crystal, symmetry, system, experimental value, method, cell volume per atom [A^3/atom]
orthorhombic ordered Si0.5Ge0.5, #44, +0.5% equibiaxial strain in (010), -, PBEsol, 21.4
rhombohedral SnSiGeC, #160, -, -, PET-OMAD-S (machine-learned potential), 18.3
hexagonal vanadium(III) nitride, #194, +0.5% equibiaxial strain in (0001), "unstrained VN (Fm-3m): volume = 8.82 Å³/atom (293 K, diffraction)", PBE, 8.7
fcc metallic rhodium, -, -, volume = 13.75 Å³/atom (diffraction), PBEsol, 13.5
rhombohedral ordered Li3Cd0.5Zn0.5, #166, -, -, TPSS, 17.3
monoclinic In3Cu7, #5, -, In3Cu7 (P-1): volume = 14.67 Å³/atom (diffraction), PET-OMat-S (machine-learned potential), 14.9
hexagonal Zr3Si3P8, #174, -, -, PET-OMAD-S (machine-learned potential), 18.7
zinc-blende CdS, F-43m, at 1 GPa, CdS (F-43m) at ambient pressure: volume = 24.81 Å³/atom (diffraction), Stillinger-Weber (force field), 24.4
zinc-blende cadmium(II) selenide, #216, -, CdSe (P63mc): volume = 28.05 Å³/atom (diffraction), LDA, 26.9
trigonal Sb3B5N8, #156, -, -, PBE+D3(BJ), 11.6
Ca3BiPO8, R3m, -, -, PBEsol, 13.6
monoclinic ordered Sn0.25Si0.75O2, #10, P2/m site ordering, -, r2SCAN, 8.8
rhombohedral GeBi2Te4, #166, +1% equibiaxial strain in (0001), unstrained GeBi2Te4 (R-3m): volume = 29.61 Å³/atom (diffraction), rev-vdW-DF2, 32.8
tetragonal Ni2Dy2Mg, #127, -, -, PBE, 20.0
M'-gadolinium orthotantalate, -, +3% equibiaxial strain in (001), unstrained GdTaO4 (P2/c): volume = 12.61 Å³/atom (diffraction), PBEsol, 12.9
monoclinic Zn2MgO3, #12, -0.75% equibiaxial strain in (001), -, rigid-ion Morse (force field), 9.1
hexagonal AlGa2N3, #186, -, -, PET-OMAD-S (machine-learned potential), 11.1
B20 MnSi, P213, -0.75% biaxial strain in the (001) plane, unstrained MnSi (P213): volume = 11.82 Å³/atom (diffraction), PBEsol, 11.0
Ga7P6As, Imm2, -2% uniaxial strain along [100], -, MACE-MPA-0 (machine-learned potential), 21.0
orthorhombic HgCd2STe2, #44, -0.8% strain applied along the [001] axis, -, Stillinger-Weber (force field), 30.6
perovskite-type Rh3ErC, -, -, -, MACE-MPA-0 (machine-learned potential), 14.2
monoclinic Ga6PAs2Sb3, #6, +0.5% strain applied along the [010] axis, -, PET-OMat-S (machine-learned potential), 26.4
orthorhombic AgLi, #63, -, AgLi (Pm-3m): volume = 15.90 Å³/atom (diffraction), PET-MAD-S 1.6 (machine-learned potential), 16.8
ZrCoSi, Pnma, -, -, PBE, 14.8
RbNa2FeO3, Pnma, -, -, PBE+U, 16.0
tetragonal MnNaSb, #129, -2% strain applied along the [110] axis, -, CHGNet 0.3.0 (machine-learned potential), 24.1
monoclinic Zr5CN4, #12, +1% equibiaxial strain in (100), -, r2SCAN, 12.4
tetragonal GeBiSbS4, #119, -, -, PBEsol, 23.4
trigonal ordered In0.25Ga0.75Se0.5S0.5, #156, -, -, PBE+D3(BJ), 24.3
rock-salt RbCl, Fm-3m, -, volume = 35.60 Å³/atom (diffraction), PBEsol, 35.0
monoclinic ordered AlP0.5As0.25Sb0.25, #6, -, -, r2SCAN, 23.2
rhombohedral SnHfZn2O6, #146, -, -, PBE, 11.9